URbN₂ in Imma | DFT-r2SCAN | V/N 20 Å3/atom
Cu₄Ta₅Si₄ in I4/m | DFT-PBE | E_f -0.4 eV atom⁻¹
TiCCl₄F₄ in P1̄ | r²SCAN+rVV10 | V/N 19 Å3/atom
SnTl₂S₃ in C2/m | r²SCAN+rVV10 | calculated density 6.50 g/cm³ | cohesive energy 3.39 eV atom⁻¹ [measured: density 6.27 g/cm³ (monoclinic)]
OsYSr₂O₆ in P2₁/c | r²SCAN with spin-orbit coupling | spin canting angle 1.39 deg | weak moment m_WFM per magnetic atom 0.064 Bohr magnetons
CdNaKTe₂ in Cccm | DFT-r2SCAN | E_f -1.0 eV atom⁻¹
Ni₅Mn₄As₄ in P4̄3m | DFT-r2SCAN | calculated density 7.41 g/cm³ | formation energy ΔE_cp relative to the most competing phases 61 meV atom⁻¹ | cohesive energy 4.00 eV atom⁻¹ | electronic density of states at the Fermi level N(E_F) 0.52 per eV per atom
K3Te7 in Cmmm | DFT-r2SCAN | net spin moment 0.0 μB/atom
GdNa₃Br₆ in R3̄ | DFT-r2SCAN (remark: the magnetic order is undecided) | largest site-resolved magnetic moment 6.97 Bohr magnetons | magnetic polarization J 0.26 T | energy of the lowest non-ferromagnetic order relative to the ferromagnetic state 0.0 meV per magnetic atom
NbTiCSe in P3̄m1 | DFT-PBE | shear modulus μ 102 GPa | elastic modulus 255 GPa
Tl2MnO4 in C2/m | r²SCAN+rVV10 | largest site-resolved magnetic moment 0.90 Bohr magnetons | magnetic polarization J 0.10 T | absolute DOS spin polarization at E_F 100 % | energy of the lowest non-ferromagnetic order relative to the ferromagnetic state 19 meV per magnetic atom
Ca2Fe7Ge5 in I4/mmm | DFT-PBEsol | calculated density 6.80 g/cm³ | electronic density of states at the Fermi level N(E_F) 0.98 per eV per atom
Zn₂Mn₂RbAs₃ in Pmna | r²SCAN+rVV10 | calculated density 5.18 g/cm³ | formation energy ΔE_cp relative to the most competing phases -16 meV atom⁻¹ | cohesive energy 3.02 eV atom⁻¹
Sb2O3 in P21 | r²SCAN+rVV10 | bulk modulus B_0 29 GPa [measured: Sb2O3 (orthorhombic beta (valentinite), Pccn): bulk modulus 40 GPa (powder, 300 K, synchrotron XRD in diamond anvil cell)]
RhRuMgH₅ in P4mm | DFT-r2SCAN | V/N 9 Å3/atom
GaNi₃Mg₂O₈ in C2/m | DFT-r2SCAN | V/N 10 Å3/atom
Na2Li6PtO6 in R-3 | DFT-r2SCAN | net spin moment 0.0 μB/atom
Pd₃YS₄ in Pm3̄n | DFT-r2SCAN | shear modulus μ 28 GPa | elastic modulus 79 GPa
HgTh₃N in Pm3̄m | DFT-r2SCAN | bulk modulus B_0 101 GPa
Zn3NiO4 in Cm | r²SCAN+U | net spin moment 0.0 μB/atom
nitrogen dioxide in Cmc2₁ | r²SCAN+D4 | V/N 13 Å3/atom [measured: NO2 (P21/c): volume 13.54 Å³/atom (228 K, diffraction)]
Ga₅AlB₆O₁₈ in P1̄ | DFT-r2SCAN | r2SCAN-calculated ε_inf 3.38
LaCuS2 in Pnma | DFT-PBE | V/N 24 Å3/atom [measured: LaCuS2 (P21/c): volume 20.86 Å³/atom (diffraction)]
FeRb₂O₃ in Cmcm | DFT-r2SCAN | V/N 17 Å3/atom
Mg₄Li₆O₇ in R3̄m | DFT-r2SCAN | calculated energy gap 5.5 eV
BaHgPb in P3m1 | DFT-r2SCAN | E_f -0.6 eV atom⁻¹
MnNH₃Se in P2₁/m | r²SCAN+rVV10 | calculated density 2.84 g/cm³ | formation energy ΔE_cp relative to the most competing phases -11 meV atom⁻¹ | cohesive energy 3.56 eV atom⁻¹
YBi2 in C2/m | r²SCAN+rVV10 | net spin moment 0.0 μB/atom
vanadium monoxide in Pmmn, start: HSE06 | DFT (HSE06) | E_g (HSE06 starting point for G₀W₀) 3.17 eV
AlFe₄CoO₈ in C2/m | r²SCAN+U | E_f -1.9 eV atom⁻¹
U2O2Te in I4/mmm | DFT-r2SCAN | calculated density 10.30 g/cm³
MnZnSb in R3m | DFT-r2SCAN | largest site-resolved magnetic moment 3.87 Bohr magnetons | magnetic polarization J 0.00 T | absolute DOS spin polarization at E_F 0.0 % | energy of the lowest non-ferromagnetic order relative to the ferromagnetic state -88.7 meV per magnetic atom